DFT results

Task: estimate the r²SCAN result for Cu2Ga2SSeTe2 in C2, #5 (remark: without LO-TO splitting).
Answer: ω<sub>max</sub>(Γ) 301 cm⁻¹

Task: estimate the PET-MAD-S 1.6 (machine-learned potential) result for Cs<sub>3</sub>RbAu<sub>2</sub>P<sub>2</sub> in #6 (remark: without LO-TO splitting).
Answer: ω<sub>max</sub>(Γ) 278 cm⁻¹

Q: What does r²SCAN give for ScMnPb in P63/mmc (remark: without LO-TO splitting)?
A: The ω<sub>max</sub>(Γ) is 198 cm⁻¹.

Task: estimate the HSE06+D3(BJ) result for YPSe4 in P-1 (at 0.5 GPa) (remark: without LO-TO splitting).
Answer: ω<sub>max</sub>(Γ) 492 cm⁻¹

Task: estimate the SevenNet-l3i5 (machine-learned potential) result for MgZnSe<sub>2</sub> in #166 (remark: without LO-TO splitting).
Answer: ω<sub>max</sub>(Γ) 232 cm⁻¹

Q: What does GGA-PBEsol give for Mg2AgInSe4 in I-42m (-1.5% biaxial strain in the (100) plane) (remark: without LO-TO splitting)?
A: The ω<sub>max</sub>(Γ) is 284 cm⁻¹.

Task: estimate the PBEsol+U+D3(BJ) result for Ba<sub>2</sub>BiSbO<sub>6</sub> in #148 (remark: without LO-TO splitting).
Answer: ω<sub>max</sub>(Γ) 676 cm⁻¹

Task: estimate the GGA-PBEsol result for indium sulfide in #60 (remark: without LO-TO splitting).
Answer: ω<sub>max</sub>(Γ) 349 cm⁻¹
As measured, In2S3 (tetragonal defect spinel, I41/amd) has a highest zone-centre phonon of 367 cm⁻¹ (Raman scattering).

Q: What does PET-OMat-S (machine-learned potential) give for TiPS in Immm (remark: without LO-TO splitting)?
A: The ω<sub>max</sub>(Γ) is 360 cm⁻¹.

Task: estimate the r²SCAN result for NiSn<sub>4</sub> in #139 (-1.2% biaxial strain in the (001) plane) (remark: without LO-TO splitting).
Answer: ω<sub>max</sub>(Γ) 178 cm⁻¹

Q: What does r²SCAN give for AlBP<sub>2</sub> in #115 (-0.5% biaxial strain in the (001) plane) (remark: without LO-TO splitting)?
A: The ω<sub>max</sub>(Γ) is 678 cm⁻¹.

Task: estimate the GGA-PBEsol result for In<sub>2</sub>Ga<sub>2</sub>PSb<sub>3</sub> in #156 (+1.6% uniaxial strain along [0001], other dimensions held) (remark: without LO-TO splitting).
Answer: ω<sub>max</sub>(Γ) 296 cm⁻¹

Q: What does GGA-PBEsol give for MgLiTe<sub>2</sub> in #38 (remark: without LO-TO splitting)?
A: The ω<sub>max</sub>(Γ) is 306 cm⁻¹.

Q: What does GGA-PBEsol give for Hf<sub>3</sub>Ni in #123 (remark: without LO-TO splitting)?
A: The ω<sub>max</sub>(Γ) is 156 cm⁻¹.

Task: estimate the r²SCAN result for Rb2SeBr4 in I4/mmm (+2% biaxial strain in the (110) plane) (remark: without LO-TO splitting).
Answer: ω<sub>max</sub>(Γ) 167 cm⁻¹

Q: What does PET-MAD-S 1.6 (machine-learned potential) give for Ga<sub>4</sub>AlAs<sub>3</sub>Sb<sub>2</sub> in #160 (remark: without LO-TO splitting)?
A: The ω<sub>max</sub>(Γ) is 371 cm⁻¹.

Task: estimate the PET-MAD-S 1.6 (machine-learned potential) result for V2WMo in Fm-3m (at 6 GPa) (remark: without LO-TO splitting).
Answer: ω<sub>max</sub>(Γ) 275 cm⁻¹

Q: What does r²SCAN give for ZrTiTa<sub>4</sub>Mo<sub>6</sub> in #12 (at 7.5 GPa) (remark: without LO-TO splitting)?
A: The ω<sub>max</sub>(Γ) is 267 cm⁻¹.

Task: estimate the HSE12s result for RhMn in #221 (on the lattice of RhGa) (remark: without LO-TO splitting).
Answer: ω<sub>max</sub>(Γ) 266 cm⁻¹

Task: estimate the GGA-PBEsol result for Co<sub>2</sub>Al<sub>2</sub>Si in #164 (-1% uniaxial strain along [0001]) (remark: without LO-TO splitting).
Answer: ω<sub>max</sub>(Γ) 406 cm⁻¹

Task: estimate the MACE-MPA-0 (machine-learned potential) result for Al<sub>4</sub>PSb<sub>3</sub> in #121 (remark: without LO-TO splitting).
Answer: ω<sub>max</sub>(Γ) 359 cm⁻¹

Task: estimate the SOGGA result for platinum monoboride in #194 (remark: without LO-TO splitting).
Answer: ω<sub>max</sub>(Γ) 675 cm⁻¹

Q: What does rVV10 give for Hf<sub>2</sub>SnSSe<sub>5</sub> in #8 (+3% uniaxial strain along [010], other dimensions held) (remark: without LO-TO splitting)?
A: The ω<sub>max</sub>(Γ) is 272 cm⁻¹.

Q: What does r²SCAN give for In<sub>4</sub>GaP<sub>3</sub>Bi<sub>2</sub> in #44 (remark: without LO-TO splitting)?
A: The ω<sub>max</sub>(Γ) is 303 cm⁻¹.

Q: What does GGA-PBEsol give for Na<sub>2</sub>BaSnCl<sub>6</sub> in #146 (on the lattice of Na2SrSnCl6) (remark: without LO-TO splitting)?
A: The ω<sub>max</sub>(Γ) is 217 cm⁻¹.

Q: What does HSE give for BaSr<sub>2</sub>Zn in #123 (remark: without LO-TO splitting)?
A: The ω<sub>max</sub>(Γ) is 99 cm⁻¹.

Task: estimate the PET-OMat-S (machine-learned potential) result for Al<sub>3</sub>B<sub>2</sub>As<sub>5</sub> in #160 (-1.2% biaxial strain in the (10-10) plane) (remark: without LO-TO splitting).
Answer: ω<sub>max</sub>(Γ) 670 cm⁻¹

Task: estimate the r²SCAN result for Au2HgSnSSe3 in Cm (remark: doubtful: this method may have relaxed the cell to another structure than the given one; without LO-TO splitting).
Answer: ω<sub>max</sub>(Γ) 319 cm⁻¹

Q: What does GGA-PBEsol give for La<sub>2</sub>Ge<sub>2</sub>Se in #166 (+2.25% shear strain between [0001] and [11-20]) (remark: without LO-TO splitting)?
A: The ω<sub>max</sub>(Γ) is 204 cm⁻¹.

Task: estimate the PBEsol+D3 result for Mg3HgS4 in Cmmm (remark: without LO-TO splitting).
Answer: ω<sub>max</sub>(Γ) 331 cm⁻¹

Q: What does PET-OMat-S (machine-learned potential) give for InGa<sub>2</sub>Al<sub>2</sub>P<sub>5</sub> in #119 (remark: without LO-TO splitting)?
A: The ω<sub>max</sub>(Γ) is 443 cm⁻¹.

Q: What does GGA-PBEsol give for ScAl<sub>2</sub>B<sub>2</sub>N<sub>5</sub> in #44 (on the lattice of GaAl2B2N5) (remark: without LO-TO splitting)?
A: The ω<sub>max</sub>(Γ) is 972 cm⁻¹.